compound	space group	case	experiment	method	result
CeScSi-type GdTiGe	-	-3% biaxial strain parallel to (001), zero out-of-plane strain	-	r2SCAN meta-GGA	electronic density of states near the Fermi level (within about 0.2 eV) 0.354 states/eV per atom; spin polarisation near the Fermi level 23.46 %; largest atomic spin magnetic moment 7.049 μ_B
1T-TiSe₂	-	biaxially strained by +1% in the (0001) plane	-	r2SCAN meta-GGA	electronic density of states near the Fermi level (within about 0.2 eV) 0.228 states/eV per atom; mean magnitude of the group velocity on the Fermi surface 3.677 10⁵ m/s
tetragonal Mn₂CoPd	P4/mmm, #123	[001] axis strained uniaxially by +2%	-	r2SCAN+rVV10	electronic density of states near the Fermi level (within about 0.2 eV) 0.333 states/eV per atom; mean magnitude of the group velocity on the Fermi surface 5.260 10⁵ m/s; spin polarisation near the Fermi level 38.36 %; largest atomic spin magnetic moment 3.680 μ_B
tetragonal Sn₂CGe	P-4m2, #115	-	-	PBE+D3(BJ)	electronic density of states near the Fermi level (within about 0.2 eV) 0.133 states/eV per atom; Voigt–Reuss–Hill shear modulus 40.26 GPa; Young's modulus (Voigt–Reuss–Hill average) 101.2 GPa; elastic modulus C11 121.3 GPa; elastic modulus C12 37.05 GPa; elastic modulus C13 48.54 GPa
Mn3Si	I4/mmm	on the lattice of Mn3Ga	unstrained Mn3Si (Fm-3m): ordered moment 1.72 μB (single crystal, for Mn, single-crystal neutron diffraction)	DFT (PBEsol)	electronic density of states near the Fermi level (within about 0.2 eV) 0.592 states/eV per atom; mean magnitude of the group velocity on the Fermi surface 2.828 10⁵ m/s; spin polarisation near the Fermi level -53.73 %; largest atomic spin magnetic moment 2.604 μ_B
hexagonal WN	P6₃mc, #186	biaxially strained by +1.5% in the (0001) plane	-	DFT-LDA	electronic density of states near the Fermi level (within about 0.2 eV) 0.672 states/eV per atom; mean magnitude of the group velocity on the Fermi surface 3.899 10⁵ m/s
tetragonal Ti₂Mo₂CN	I-4m2, #119	+2.4% biaxial strain parallel to (100), zero out-of-plane strain	-	DFT (PBE)	electronic density of states near the Fermi level (within about 0.2 eV) 0.820 states/eV per atom; total energy per atom referenced to zero strain 19.09 meV/atom; average of the two in-plane principal stresses (tension taken as positive) 9.489 GPa
tetragonal TiTaCo₆	P4/mmm, #123	+3.6% [100] uniaxial strain, lateral dimensions fixed	-	RPBE	electronic density of states near the Fermi level (within about 0.2 eV) 1.261 states/eV per atom; total energy per atom referenced to zero strain 14.04 meV/atom; longitudinal stress in uniaxial tension (+) or compression (−) 10.55 GPa
hexagonal Ta₂N	P6₃/mmc, #194	cell parameters taken from Re₂N	-	RPBE	electronic density of states near the Fermi level (within about 0.2 eV) 0.434 states/eV per atom
tetragonal CsHgIBr₂	P4/mmm, #123	-	-	r2SCAN meta-GGA	electronic density of states near the Fermi level (within about 0.2 eV) 0.123 states/eV per atom
B1 YP	-	-	-	DFT (PBE)	electronic density of states near the Fermi level (within about 0.2 eV) 0.106 states/eV per atom; free-carrier plasma energy averaged over all directions 2.232 eV; ⟨ρλ⟩ (orientational average) 66.23 10⁻¹⁶ Ω m²
face-centered cubic Ti	-	[110] axis strained uniaxially by +0.8%	-	DFT (PBE)	electronic density of states near the Fermi level (within about 0.2 eV) 1.735 states/eV per atom; mean magnitude of the group velocity on the Fermi surface 3.361 10⁵ m/s; total energy per atom referenced to zero strain 0.251 meV/atom; longitudinal stress in uniaxial tension (+) or compression (−) 0.868 GPa